Q: What does DFT (r2SCAN) give for AlFe4Ta3Sb2 in #156?
A: The volume is 15.4 Å³/atom.

Task: estimate the DFT (r2SCAN) result for Rb2TeBrClF4 in #2.
Answer: volume 24.9 Å³/atom

Q: What does r2SCAN+rVV10 give for GeSeS in #142?
A: The volume is 25.8 Å³/atom.

Q: What does DFT (r2SCAN) give for ZnPb2SeF4 in #44?
A: The volume is 18.9 Å³/atom.

Q: What does DFT (r2SCAN) give for Sm3Ru4Ge13 in Pm-3n?
A: The volume is 18.5 Å³/atom.
When Sm3Ru4Ge13 (Pm-3n) is measured, the volume is 18.32 Å³/atom (diffraction).

Task: estimate the r2SCAN+U+rVV10 result for VO[BO2F(OH)] in P212121.
Answer: volume 10.2 Å³/atom

Task: estimate the DFT (r2SCAN) result for Zr2CuN in P63/mmc.
Answer: volume 15.5 Å³/atom

Task: estimate the DFT (r2SCAN) result for ZnBeSi2N4 in P21.
Answer: volume 9.3 Å³/atom

Task: estimate the hybrid DFT (HSE06) result for Mg15Ga4O21 in Cm.
Answer: volume 9.7 Å³/atom

Task: estimate the DFT (r2SCAN) result for ThCuKS3 in #63.
Answer: volume 25.1 Å³/atom

Task: estimate the DFT (r2SCAN) result for V4Mg2KSi8O24 in #10.
Answer: volume 12.2 Å³/atom

Q: What does r2SCAN+U give for FeBaSi3O9 in #40?
A: The volume is 13.2 Å³/atom.

Task: estimate the hybrid DFT (HSE06) result for LiAsO3 in #161.
Answer: volume 8.4 Å³/atom
When LiAsO3 (R-3) is measured, the volume is 9.48 Å³/atom (diffraction).

Task: estimate the r2SCAN+rVV10 result for N3H12CsSn4Cl12 in #1.
Answer: volume 20.4 Å³/atom

Q: What does DFT (r2SCAN) give for ThCeO4 in #227?
A: The volume is 14.0 Å³/atom.

Q: What does DFT (r2SCAN) give for Ir27Os8Ta5 in #187?
A: The volume is 14.5 Å³/atom.

Task: estimate the vdW-DF-cx result for SnPt3Rb2Te6 in #166.
Answer: volume 31.3 Å³/atom

Q: What does DFT (r2SCAN) give for Zn3RhNi2La3 in #189?
A: The volume is 20.1 Å³/atom.

Task: estimate the DFT (r2SCAN) result for α-Tb2S3.
Answer: volume 21.8 Å³/atom

Q: What does hybrid DFT (HSE06) give for Sr2SbAs3O12 in P-31m?
A: The volume is 12.9 Å³/atom.

Q: What does DFT (r2SCAN) give for Pb2Ta2Sc3B8 in #71?
A: The volume is 13.0 Å³/atom.

Task: estimate the DFT (r2SCAN) result for ScFeP in P-62m.
Answer: volume 14.1 Å³/atom

Task: estimate the HSE06+D3 result for K2SeS4 in #19.
Answer: volume 26.2 Å³/atom

Q: What does r2SCAN+U give for Fe4Cu3LaO12 in #204?
A: The volume is 10.2 Å³/atom.
As measured, it has a volume of 10.25 Å³/atom (300 K, diffraction).

Task: estimate the r2SCAN+rVV10 result for CdBiSbO6 in #149.
Answer: volume 13.3 Å³/atom

Task: estimate the DFT (r2SCAN) result for SrO in #194.
Answer: volume 17.1 Å³/atom
In the lab, SrO (Fm-3m) shows a volume of 17.19 Å³/atom (298 K, diffraction).

Task: estimate the DFT (r2SCAN) result for RuMn4SiB2 in #140.
Answer: volume 10.8 Å³/atom

Q: What does DFT (r2SCAN) give for Al5Co4Si in #156?
A: The volume is 13.0 Å³/atom.

Q: What does r2SCAN+rVV10 give for BaLuGaO2Se2 in P21/c?
A: The volume is 22.2 Å³/atom.

Q: What does DFT (r2SCAN) give for TaTiO4 in #109?
A: The volume is 11.3 Å³/atom.

Q: What does r2SCAN+rVV10 give for In19Se18 in #187?
A: The volume is 32.0 Å³/atom.

Task: estimate the DFT (r2SCAN) result for Sn2NaI4Br in #63.
Answer: volume 43.2 Å³/atom